Zr₅C₄ (zirconium carbide) (No. 166) by r2SCAN -> E_coh per atom 7.45 eV per atom, mass per unit volume 6.39 g/cc
alpha-Br₃CsPb by r²SCAN+rVV10 -> shear modulus 9.8 GPa, Young's modulus 25.7 GPa, Poisson ratio (ν) 0.31, mass per unit volume 4.73 g/cc, incompressibility K 22.8 GPa, AU 3.7 [experimental value: Br3CsPb (Pnma): Young's modulus = 15.8 GPa; Br3CsPb (orange 3D perovskite, Pnma): bulk modulus = 15 GPa (single crystal, high-pressure single-crystal XRD); Br3CsPb (orthorhombic, Pnma): density = 4.86 g/cm³]
C₁₇H₁₄Cl₂O₄ (No. 2) by r²SCAN+rVV10 -> mean Bader effective charge QB of C 0.26 e, mean Bader effective charge QB of H 0.05 e, mean Bader effective charge QB of O -1.19 e, mean Bader effective charge QB of Cl -0.19 e
intermetallic WRh₆Pt (No. 12) by r2SCAN -> spectral width of the indefinite-permittivity range 0.00 eV, mean imaginary dielectric constant ε₂ due to interband transitions at wavelengths of 800 to 2500 nm 98
VMoB₂ (vanadium molybdenum boride) (No. 26) by r2SCAN -> reflectivity at 450 nm 47 %, reflectivity at 550 nm 51 %, reflectivity at 633 nm 55 %, reflectivity at 650 nm 57 %
Cs₃TlMn₂Cl₈ (cesium thallium manganese chloride) (No. 164) by HSE06 -> calculated smallest direct gap 4.96 eV, calculated band gap with SOC 4.63 eV
La₂Ni₃AlSi₄ (lanthanum nickel aluminum silicide) (No. 115) by r2SCAN -> plasma frequency ωp 4.20 eV, Fermi-surface rms average of vF 5.27 ×10⁵ m/s, product of electrical resistivity ρ and carrier mean free path λ 15.9 ×10⁻¹⁶ Ω m², minimum plasma energy ħω_p 2.20 eV, maximum plasma energy ħω_p 4.90 eV, figure of merit ρλ along the optimal transport axis 11.9 ×10⁻¹⁶ Ω m²
YNi3Al2 (P6/mmm) by r2SCAN -> worst-axis ρ0λ 20.3 ×10⁻¹⁶ Ω m²
Cl₇Ge₂Rb₃ (No. 139) by r²SCAN+SOC -> valence-band spin splitting 0.00 meV, k-linear spin-splitting coefficient of the valence band 0.00 eV Å, conduction-electron spin splitting 0.00 meV, conduction-band spin-splitting coefficient α 0.00 eV Å
SrLa2B18 (P4/mmm) by r2SCAN -> worst-axis ρ0λ 34.4 ×10⁻¹⁶ Ω m²
intermetallic NiIr (No. 123) by r2SCAN -> per-atom electron population of the occupied Ni(3d) states 8.7, occupied Ni 3d band center relative to the Fermi level -2.27 eV, per-atom electron population of the occupied Ir(5d) states 8.0, occupied Ir 5d band center relative to the Fermi level -3.59 eV
intermetallic Ti₄NiZn₅ (No. 123) by r2SCAN -> Js 0.003 T, degree of spin polarisation at the Fermi energy -6 %
C₅H₉N₃ (No. 19) by r²SCAN+rVV10 -> energy above the ground-state hull 137 meV/atom, E_coh per atom 4.47 eV per atom, mass per unit volume 1.37 g/cc
C₁₈H₃₀Ni₂O₂₄Zn (No. 5) by r²SCAN+U+rVV10 -> per-atom electron population of the occupied C(2p) states 2.5, barycentre of the filled part of the C 2p band referenced to the valence band edge Ev -4.93 eV, per-atom electron population of the occupied O(2p) states 4.9, barycentre of the filled part of the O 2p band referenced to the valence band edge Ev -3.93 eV
Ca₂Rh₃Si (calcium rhodium silicide) (No. 194) by r2SCAN -> orbital-resolved DOS at EF for Ca 3d (eV⁻¹ per Ca atom) 0.34, orbital-resolved DOS at EF for Rh 4d (eV⁻¹ per Rh atom) 0.69, orbital-resolved DOS at EF for Si 3p (eV⁻¹ per Si atom) 0.59
K2GdP2S7 (C2) by r²SCAN+rVV10 -> Js 0.26 T
Bi₂Ge₂Y₅ (No. 64) by r²SCAN+rVV10 -> per-atom electron population of the occupied Bi(6s) states 1.6, occupied Bi 6s band center relative to the Fermi level -11.35 eV, per-atom electron population of the occupied Bi(6p) states 3.8, occupied Bi 6p band center relative to the Fermi level -2.84 eV
Ba₂LaZnSe₅ (barium lanthanum zinc selenide) (No. 36) by r²SCAN+rVV10 -> average atomic basin volume of barium from Bader analysis 26.8 Å³, average atomic basin volume of lanthanum from Bader analysis 22.1 Å³, average atomic basin volume of zinc from Bader analysis 14.7 Å³, average atomic basin volume of selenium from Bader analysis 35.5 Å³
Ni14GaSb (P4/mmm) by r2SCAN -> DOS at EF with SOC 1.13 per eV per atom
CsPrMo₂O₈ (cesium praseodymium molybdenum oxide) (No. 49) by r2SCAN -> a-axis electron effective mass 1.6 m₀, effective mass of electrons along the crystallographic c axis 2.0 m₀, effective mass of electrons along the crystallographic b axis 42 m₀
Y2Ag (Cmcm) by r2SCAN -> average atomic basin volume of yttrium from Bader analysis 22.3 Å³, average atomic basin volume of silver from Bader analysis 33.9 Å³
K₂CrS₄ (potassium chromium sulfide) (No. 62) by r²SCAN+rVV10 -> average atomic basin volume of potassium from Bader analysis 20.4 Å³, average atomic basin volume of chromium from Bader analysis 9.7 Å³, average atomic basin volume of sulfur from Bader analysis 31.6 Å³
Ba₅LaTe₆ (barium lanthanum telluride) (No. 12) by r²SCAN+rVV10 -> C44 31.4 GPa, C55 31.2 GPa, C66 21.8 GPa, C15 -13.2 GPa, C25 13.6 GPa, C35 0.2 GPa
C₉H₁₂Cl₂N₄ (No. 2) by r²SCAN+rVV10 -> compression modulus 14 GPa